- C22H24La2O16 (P-1, no. 2): r2SCAN+rVV10 shifted to the HSE06 gap long-wavelength refractive index 1.69, high-frequency dielectric constant 2.84, index of refraction at 589 nm 1.72, zero-frequency electronic birefringence Δn(0) 0.207, birefringence Δn at 589 nm 0.235, Abbe no. 27
- LaTmS3 (Pnma): r2SCAN meta-GGA atomic volume 23.5 A^3/atom [observed: volume 23.19 Å³/atom (193 K, diffraction)]
- Ra2UF8 (C2/m, no. 12): r2SCAN+U NV (300 K) 1.1e+21 cm^-3, ΔE to next VB (same spin) 0.13 eV, absolute VBM↑–VBM↓ separation 2.50 eV
- Sr2Cr2F10·H2O (Cmce, no. 64): r2SCAN+U average Bader charge of Sr 1.75 e, average Bader charge of Cr 2.06 e, average Bader charge of O -1.24 e, average Bader charge of H 0.66 e, average Bader charge of F -0.77 e
- Sc3RuAl2 (P4/mmm): r2SCAN meta-GGA Im ε_inter at ħω = 3 eV 18, Im ε_inter at ħω = 5 eV 7.9
- Sr(H2PO2)2 (C2/c): r2SCAN+rVV10 hole density-of-states effective mass 5.1 m_0, NV (300 K) 2.9e+20 cm^-3, splitting of the top two valence bands 0.00 eV
- Tb2Al3Si2 (C2/m): r2SCAN meta-GGA (remark: metallic, and in good metals electrons carry most of the heat) K/μ 1.30, longitudinal elastic wave velocity (vl) 5.77 km/s, transverse elastic wave velocity vt 3.56 km/s, average sound velocity 3.92 km/s, Debye temperature θD 437 K, minimum phonon thermal conductivity 1.0 W/m-K
- Sr3RhO6 (R-3, no. 148): r2SCAN meta-GGA K/μ 2.94, longitudinal elastic wave velocity (vl) 5.41 km/s, transverse elastic wave velocity vt 2.62 km/s, average sound velocity 2.94 km/s, Debye temperature θD 349 K, minimum phonon thermal conductivity 0.94 W/m-K
- C10H14CuIS2 (C2/m, no. 12): r2SCAN+rVV10 shifted to the HSE06 gap long-wavelength refractive index 1.83, high-frequency dielectric constant 3.35, index of refraction at 589 nm 1.88, zero-frequency electronic birefringence Δn(0) 0.158, birefringence Δn at 589 nm 0.187, Abbe no. 21
- IrCl4F6 (P2_1/c, no. 14): r2SCAN+rVV10 stiffness coefficient c46 0.0 GPa
- K2NaNpF6 (P2_1/c, no. 14): r2SCAN meta-GGA saturation magnetic polarisation Js 0.27 T
- In2VO5 (Cmcm, no. 63): r2SCAN+U largest sphere-integrated spin magnetic moment 0.79 μ_B
- Zr6TiNb (I4/mmm, no. 139): r2SCAN meta-GGA stiffness coefficient c11 116 GPa, stiffness coefficient c12 78.3 GPa, stiffness coefficient c13 76.9 GPa, stiffness coefficient c33 100 GPa, stiffness coefficient c44 34.3 GPa, stiffness coefficient c66 13.8 GPa
- LiCuO (I4/mmm, no. 139): r2SCAN shifted to the HSE06 gap real part of the refractive index at 589 nm with the electric field perpendicular to c 2.44, n (E ∥ c, λ = 589 nm) 2.32
- Ni5SiBi (P4/mmm, no. 123): r2SCAN meta-GGA wavelength of the reflectance dip 400 nm, reflectance at the dip minimum 39 %
- Nb3VMo (C2/m, no. 12): r2SCAN meta-GGA E_f -0.04 eV/atom
- Cu2HfBr6 (R-3, no. 148): r2SCAN with spin–orbit coupling hole-band spin splitting 0.00 meV, VB spin-splitting coefficient α 0.00 eV Å, CB spin splitting 0.00 meV, conduction-band spin-splitting coefficient α 0.00 eV Å
- Li2CePuF8 (I-4, no. 82): r2SCAN+U shortest Li–F distance 1.89 Å, shortest Pu–F distance 2.36 Å, shortest Ce–F distance 2.38 Å
- FePS (Pmn2_1, no. 31): r2SCAN meta-GGA incompressibility 148 GPa
- Ti7NiC5 (Cmcm): r2SCAN meta-GGA R at λ = 450 nm 46 %, R at λ = 550 nm 47 %, R at λ = 633 nm 48 %, R at λ = 650 nm 49 %
- CaAg(SO4)2 (P-1): r2SCAN meta-GGA G 15.5 GPa, modulus of elasticity 40.2 GPa, Poisson's ratio (μ) 0.29, calculated density 3.56 g cm⁻³, B 17.5 GPa, universal anisotropy index A^U 10
- Co2RhIr (I-4m2, no. 119): r2SCAN meta-GGA smallest cobalt–cobalt separation d_min 2.61 Å, shortest Co–Ir distance 2.61 Å, shortest Co–Rh distance 2.61 Å
- Fe4Ni5 (Immm, no. 71): r2SCAN meta-GGA calculated density 8.49 g cm⁻³
- La2MgRh4Bi3 (P-4m2, no. 115): r2SCAN meta-GGA shortest Rh–Bi distance 2.64 Å, shortest Mg–Rh distance 2.72 Å, shortest La–Rh distance 3.36 Å
- lead disulfide (I4/mcm, no. 140): r2SCAN meta-GGA incompressibility 58 GPa
- BaAcSbTe (R3m, no. 160): r2SCAN+rVV10 shifted to the HSE06 gap real part of the refractive index at 589 nm with the electric field perpendicular to c 3.18, n (E ∥ c, λ = 589 nm) 3.20
- C28H29NO5 (P1): r2SCAN+rVV10 convex hull distance ΔE_hull 205 meV atom⁻¹, cohesive energy 4.96 eV/atom, calculated density 1.37 g cm⁻³
- TlCr(PO4)2 (R-3, no. 148): r2SCAN+U total magnetic moment per atom 0.08 μ_B/atom
- Cu2(HF)2(HF2)F2 (C2/c, no. 15): r2SCAN meta-GGA saturation magnetic polarisation Js 0.091 T
- Zr5AgSb3 (P6_3/mcm, no. 193): r2SCAN meta-GGA calculated band gap 0.00 eV
- Cd2As3I (C2/c, no. 15): r2SCAN+rVV10 calculated band gap 1.11 eV
- RbNaSr2Br6 (R3, no. 146): r2SCAN+rVV10 shifted to the HSE06 gap real part of the refractive index at 589 nm with the electric field perpendicular to c 1.70, n (E ∥ c, λ = 589 nm) 1.69